First-principles data

* monoclinic aluminum tantalate (AlTaO4) (space group No. 12), temperature: 300: Boltzmann equation in r2SCAN mean lattice thermal conductivity at 300 K by the Boltzmann equation in r2SCAN 17.53 W/(m K), lattice thermal conductivity in its worst direction at 300 K by the Boltzmann equation in r2SCAN 14.54 W/(m K), ratio of the best direction's lattice thermal conductivity to the worst's at 300 K by the Boltzmann equation in r2SCAN 1.58, mean width of the phonons, as a share of their frequency, in r2SCAN at 300 K 1.4 %, share of the lattice thermal conductivity that is tunnelling between modes at 300 K by the Boltzmann equation in r2SCAN 1.75 % [expt.: thermal conductivity = 3.9 W/(m K) (polycrystal, 94.5% dense, 298 K, laser flash with DSC heat capacity)]
* CuMgInTe3 (space group C2221), temperature: 300: Boltzmann equation in r2SCAN mean lattice thermal conductivity at 300 K by the Boltzmann equation in r2SCAN 6.65 W/(m K), lattice thermal conductivity in its worst direction at 300 K by the Boltzmann equation in r2SCAN 5.58 W/(m K), ratio of the best direction's lattice thermal conductivity to the worst's at 300 K by the Boltzmann equation in r2SCAN 1.32, mean width of the phonons, as a share of their frequency, in r2SCAN at 300 K 1.4 %, share of the lattice thermal conductivity that is tunnelling between modes at 300 K by the Boltzmann equation in r2SCAN 1.58 %
* orthorhombic AlAsSeZn (space group No. 31), temperature: 300: Boltzmann equation in r2SCAN mean lattice thermal conductivity at 300 K by the Boltzmann equation in r2SCAN 15.12 W/(m K), lattice thermal conductivity in its worst direction at 300 K by the Boltzmann equation in r2SCAN 14.39 W/(m K), ratio of the best direction's lattice thermal conductivity to the worst's at 300 K by the Boltzmann equation in r2SCAN 1.12, mean width of the phonons, as a share of their frequency, at 300 K by the Boltzmann equation in r2SCAN 0.76 %, share of the lattice thermal conductivity that is tunnelling between modes at 300 K by the Boltzmann equation in r2SCAN 0.50 %
* tetragonal Ba2ClInO3 (space group No. 129), temperature: 300: Boltzmann equation in r2SCAN mean lattice thermal conductivity at 300 K by the Boltzmann equation in r2SCAN 2.15 W/(m K), lattice thermal conductivity in its worst direction at 300 K by the Boltzmann equation in r2SCAN 0.93 W/(m K), ratio of the best direction's lattice thermal conductivity to the worst's at 300 K by the Boltzmann equation in r2SCAN 2.95, mean width of the phonons, as a share of their frequency, at 300 K by the Boltzmann equation in r2SCAN 4.99 %, share of the lattice thermal conductivity that is tunnelling between modes at 300 K by the Boltzmann equation in r2SCAN 12.51 %